Computed values

## CdI2-type tin(IV) selenide, freestanding sheet, layer count 2
PBE+D3(BJ) results
cleavage energy: 0.37 J/m²

## tetragonal CeCo2Si2 (I4/mmm, No. 139)
DFT (r2SCAN) results
remark: doubtful
density of states within about 0.2 eV of the Fermi level: 0.925 states/eV per atom

## WNbS2Se2 (P-6m2), neutral W interstitial, 24-atom cell
PBE+D3(BJ) results
density of states within about 0.4 eV of the Fermi level: 0.378 states/eV per atom

## orthorhombic ordered Mg0.5Zn0.5O (Pmmn, No. 59), Na substituting for Mg (NaMg) (site 2 of 2), 25% Na doping
DFT (r2SCAN) results
net spin moment of the cell: 1.002 μB
largest spin moment on one atom: 0.166 μB

## 2H-tin(IV) sulfide, freestanding sheet, layer count 3
PBE+D3 results
cleavage energy: 0.34 J/m²

## LaSeBr (Pnma), S substituting for Br, 25% S
DFT (PBE) results
remark: doubtful: the result may have an error that comes from the set-up or the analysis
mean distance from the doped site to its 12 nearest neighbours: 3.424 Å

## zinc(II) selenide (ZnSe), thin film exposing the (110) face, thickness of about 12 Å, with substitution of the outermost Se by O
HSE06@PBE results
calculated smallest direct gap: 1.407 eV

## monoclinic ordered Hf0.5Zr0.5S2 (P2/m, No. 10)
r2SCAN+D3(BJ) results
lattice constant a: 5.851 Å
lattice constant b: 3.644 Å
lattice constant c: 6.314 Å

## wurtzite silicon carbide, In substituting for Si (InSi), 1-in-18 replacement
DFT (PBE) results
remark: doubtful: it includes the strain energy of another functional's geometry
substitution energy: 4.45 eV

## zircon-type ZrSiO4(110) surface, film thickness 4.7 Å
DFT (PBEsol) results
electron affinity: 3.83 eV

## Pt2Mo-type VNi2
DFT-LDA results
remark: doubtful: it includes the strain energy of another functional's geometry
formation energy: -0.26 eV per atom

## CoAg2Cu (P4mm), (110) surface, 3.8 Å film
EAM (force field) results
surface energy: 1.29 J/m²

## monoclinic GaAl2In2Sb5 (Cm, No. 8)
PET-OMAD-S (machine-learned potential) results
volume: 31.0 Å³ per atom

## ordered SnSe1.5S0.5, freestanding sheet
DFT (PBEsol) results
ionization energy: 6.29 eV

## orthorhombic ZrTi2O(100) surface (Cmmm, No. 65), film thickness 4.7 Å
DFT (PBE) results
surface energy: 1.74 J/m²

## orthorhombic PtPdSi2(010) surface (Pmc21, No. 26), film thickness 18.3 Å
vdW-DF results
density of states within about 0.2 eV of the Fermi level: 0.414 states/eV per atom

## Ti2HfCN2 (Imm2)
PET-OMat-S (machine-learned potential) results
shear modulus (Hill average): 162.5 GPa
Young's modulus (Hill average): 401.1 GPa
Poisson's ratio (Hill average): 0.234
longitudinal speed of sound in a polycrystal: 7.559 km/s
transverse speed of sound in a polycrystal: 4.455 km/s
elastic Debye temperature: 668.6 K

## monoclinic ordered Hf0.5Ti0.5O2 (P21/m, No. 11), neutral Hf antisite on the Ti site (HfTi), 24-atom supercell, elemental reference states
SevenNet-l3i5 (machine-learned potential) results
formation energy: -1.04 eV

## SnGeO4 (I-4m2), (100) surface, 5.9 Å film
HSE06@PBE results
ionization energy: 7.72 eV

## orthorhombic CoNi2Cu(110) surface (Pmm2, No. 25), film thickness 4.0 Å
DFT (PBEsol) results
mean distance to the nearest neighbour: 2.365 Å
distance between the film's outermost nuclei: 2.154 Å
shortest distance between two atoms: 2.299 Å

## Ca2InN (Cmcm)
DFT (PBE) results
calculated band gap: 0.00 eV
lab value: band gap = 0 eV (a metal, no gap)

## Ba2TiZrO6 (P4/mmm)
DFT (PBEsol) results
remark: doubtful
electron effective mass: 0.67 electron masses

## TeSe2 (P43212), neutral Te vacancy, 24-atom cell, Se-rich
DFT (r2SCAN) results
remark: doubtful: it includes the strain energy of another functional's geometry
formation energy: 0.64 eV

## monoclinic ordered HfS1.5Se0.5 (Cm, No. 8), freestanding sheet, 1L
r2SCAN+D3(BJ) results
ionization energy: 6.36 eV

## CoB4 (Pnnm), (010) surface, 5.3 Å film
DFT (PBEsol) results
surface energy: 3.50 J/m²

## SiS2-type beryllium chloride, Br substituting for Cl (BrCl), 1-in-20 replacement
DFT-LDA results
remark: doubtful: it includes the strain energy of another functional's geometry
substitution energy: 0.48 eV

## trigonal SnGe9Si2 (P3m1, No. 156), Ga substituting for Sn (GaSn), 1-in-4 replacement
WC results
remark: doubtful: the moment doesn't fit the electron count, so bands are partly filled on this k-mesh
net spin moment of the cell: 0.530 μB
largest spin moment on one atom: 0.067 μB

## zinc-blende CdTe (F-43m), (110) surface, 9.4 Å film
HSE06@PBE results
calculated smallest direct gap: 2.038 eV
lab value: bulk CdTe (β, F-43m): band gap = 1.44 eV (300 K)

## B1 zirconium mononitride(110) surface, film thickness 9.8 Å
PET-OMat-S (machine-learned potential) results
surface energy: 2.25 J/m²

## monoclinic CdHgZn2P2BrCl (Cm, No. 8)
DFT (PBEsol) results
density: 5.136 g/cm³
mean distance to the nearest neighbour: 2.407 Å
lattice constant a: 11.32 Å
lattice constant b: 8.155 Å
lattice constant c: 10.36 Å
β of the conventional cell: 122.9 °

## tetragonal CoCuAl(110) surface (I4mm, No. 107), film thickness 6.0 Å
DFT (PBEsol) results
density of states within about 0.2 eV of the Fermi level: 1.038 states/eV per atom
spin polarisation near the Fermi level: -50.59 %
largest spin moment on one atom: 0.877 μB

## orthorhombic Cd2ZnS2Se(100) surface (Imm2, No. 44), film thickness 6.1 Å
PBE+D3(BJ) results
calculated smallest direct gap: 1.858 eV